First-principles data

Ni4PtPdMn2 (Pmm2) / PET-OMat-S (machine-learned potential) / lowest optical-branch frequency at the BZ center (negative for an imaginary mode): 109.0 cm^-1
chalcopyrite ZnGeAs2 (I-42d) / DFT-PBEsol / volume per atom: 22.4 Å^3/atom; vs experiment: volume = 22.40 Å³/atom (diffraction)
Al3PAs2 (P3m1), biaxial ε_∥ = +1.2%, (0001) plane / DFT-PBE / computed minimum direct band gap: 2.008 eV
Si5C3 (Cm), shear strain of +1.5% between the [001] and [010] directions / optB88-vdW / computed VBM–CBM gap: 0.00 eV